Simulation summary

Within SCAN, the (010) ordered Ag₂Se₀.₅Te₀.₅ surface (space group Pc) (4.3 Å thick layer) is found to have an ionization potential of 5.24 eV.
Within r2SCAN meta-GGA, the (110) Ta₂Nb₃CN₄ surface (space group I4/mmm) (6.6 Å thick layer) (remark: doubtful: it includes the strain energy of another functional's geometry) is found to have a surface energy of 1.54 J/m².
the (110) L10 NiPt surface (15.4 Å thick layer) was studied in DFT (PBE), where its work function equals 5.27 eV.
Within r2SCAN+rVV10, a freestanding sheet of ZrSnS₄ (space group P2/m) (layer number N = 1) is found to have an ionization potential of 6.93 eV.
Within PBE0@PBE, a freestanding sheet of In₆Se₅S (space group Cm) (layer number N = 1) (remark: doubtful) is found to have an electron affinity of 3.82 eV.
When GeO2 (rutile, P42/mnm) is measured, the optical gap is 5.35 eV (direct-allowed transition). Within LAK, GeO₂ (germanium dioxide) (space group I4₁/amd) is found to have a theoretical band gap of 3.34 eV.
Measurements on bulk SiO2 (P42/mnm) find an optical gap of 8.75 eV (single crystal, 290 K, optical absorption threshold). the (001) alpha-cristobalite silica surface (7.0 Å thick layer) was studied in PW91, where its theoretical smallest direct gap equals 3.640 eV.
ordered W₀.₈Mo₀.₂ (space group C2/m) was studied in MACE-MPA-0 (machine-learned potential), where its energy of formation equals 0.00 eV per atom.
A freestanding sheet of orthorhombic germanium monosulfide (space group Pnma) (layer number N = 1) was studied in DFT-LDA (remark: doubtful: it relaxed to a cell whose proportions differ from the given one's by over 8%), where its cleavage energy equals 0.52 J/m².
Within DFT-LDA, the (110) rocksalt lanthanum monotelluride surface (space group Fm-3m) (13.6 Å thick layer) (remark: doubtful) is found to have a density of states within about 0.2 eV of the Fermi level of 0.611 states/eV per atom.
Within PBE+D3(BJ), the (110) zincblende gallium antimonide surface (13.0 Å thick layer) (remark: doubtful: it includes the strain energy of another functional's geometry) is found to have a surface energy of 0.68 J/m².
the (001) arsenopyrite-type RuSbTe surface (space group P2₁/c) (6.1 Å thick layer) was studied in DFT (PBEsol), where its electron affinity equals 4.65 eV.